Computed values

We ran WC on L12 InAg3 (uniaxially strained by -1% along [111]) (remark: doubtful: the k-mesh, or the interpolation on it, may be too coarse) and found that its average volume per atom is 18.0 Å3/atom. Experimentally, unstrained InAg3 (Pm-3m) has a volume of 17.79 Å³/atom (diffraction). We ran HSE on TiZrAs2O (space group C2/m) and found that its average volume per atom is 18.3 Å3/atom. We ran HSE12s on ZnAg2 (space group I4/mmm) (+1.2% (100) biaxial strain) and found that its average volume per atom is 16.9 Å3/atom. We ran HSE on AlW (space group P4/nmm) and found that its average volume per atom is 15.3 Å3/atom. When NiPd3Mn4 (space group P4/mmm) is calculated with r²SCAN, the average volume per atom is 14.4 Å3/atom. When VNbTaN3 (space group P-6) is calculated with r²SCAN, the average volume per atom is 10.7 Å3/atom. When GaIrSr2 (space group R3m) is calculated with r²SCAN, the average volume per atom is 33.0 Å3/atom. We ran HSE on AlZnCuY (space group R3m) and found that its average volume per atom is 19.0 Å3/atom. When Au2TaMg (space group Pmmm) is calculated with GGA-PBEsol, the average volume per atom is 17.1 Å3/atom. We ran HISS+SOC on Zr2CO (space group R-3m) (uniaxially strained by -0.5% along [0001]) and found that its average volume per atom is 12.4 Å3/atom. When WZrN2 (space group P-6) is calculated with r²SCAN, the average volume per atom is 11.7 Å3/atom. We ran HSE on MoTi5Sb2 (space group P-4m2) and found that its average volume per atom is 17.0 Å3/atom. We ran LDA on CdCu2SiSSe3 (space group Cm) and found that its average volume per atom is 20.7 Å3/atom. When SiGe2P4 (space group Fd-3m) is calculated with r2SCAN+rVV10, the average volume per atom is 18.3 Å3/atom. We ran B3LYP on Zn3Cd2MgO6 (space group P3m1) and found that its average volume per atom is 13.7 Å3/atom. When Zn3Al (space group R-3m) (-1.5% (0001) biaxial strain) is calculated with r²SCAN, the average volume per atom is 14.8 Å3/atom. When CoNbSi (space group F-43m) is calculated with MS2, the average volume per atom is 14.5 Å3/atom. When InAg5Ca (space group I-4m2) is calculated with GGA-PBEsol, the average volume per atom is 19.6 Å3/atom. When RuZn2Ge (space group P63/mmc) is calculated with GGA-PBEsol, the average volume per atom is 15.1 Å3/atom. When VInO4 (space group I41/a) is calculated with r2SCAN+D3(BJ)-ATM, the average volume per atom is 10.9 Å3/atom. In experiments on VInO4 (Cmcm), the volume is 13.53 Å³/atom (diffraction). We ran vdW-DF3-opt2 on Sr2GeO4 (space group P21/m) and found that its average volume per atom is 15.6 Å3/atom. We ran GGA-PBEsol on Pd3In (space group Immm) and found that its average volume per atom is 15.6 Å3/atom. We ran LDA on PtMn3As (space group P-4m2) and found that its average volume per atom is 16.2 Å3/atom. When C (space group Fd-3m) (+2.4% biaxial strain in the (110) plane) is calculated with MS0, the average volume per atom is 5.9 Å3/atom. When unstrained C (Fd-3m) is measured, the volume is 5.67 Å³/atom (303 K, diffraction). When ordered Ge0.25Si0.75 (space group I-42d) (uniaxially strained by -1.5% along [100]) is calculated with r²SCAN, the average volume per atom is 20.6 Å3/atom. We ran HSE on MoCr3Nb2 (space group R-3m) (+0.5% (0001) biaxial strain) and found that its average volume per atom is 14.5 Å3/atom. We ran HSE on In4NSb3 (space group Pmm2) and found that its average volume per atom is 28.9 Å3/atom. We ran LDA on InCuO2 (space group C2/m) and found that its average volume per atom is 13.2 Å3/atom. Experimentally, InCuO2 (R-3m) has a volume of 13.60 Å³/atom (diffraction). We ran GGA-PBEsol on BeCdO2 (space group Pmn21) and found that its average volume per atom is 10.2 Å3/atom. We ran TM on rock-salt ZnTe (space group Fm-3m) and found that its average volume per atom is 22.6 Å3/atom. Experiment gives ZnTe (F-43m) a volume of 28.22 Å³/atom (diffraction). We ran PET-OMAD-S (machine-learned potential) on rhombohedral CuLaO3 (-0.5% (10-10) biaxial strain) and found that its average volume per atom is 11.4 Å3/atom. Experiment gives unstrained CuLaO3 (R-3c) a volume of 11.54 Å³/atom (diffraction). When CuPt (space group Pmmn) is calculated with LDA, the average volume per atom is 13.0 Å3/atom.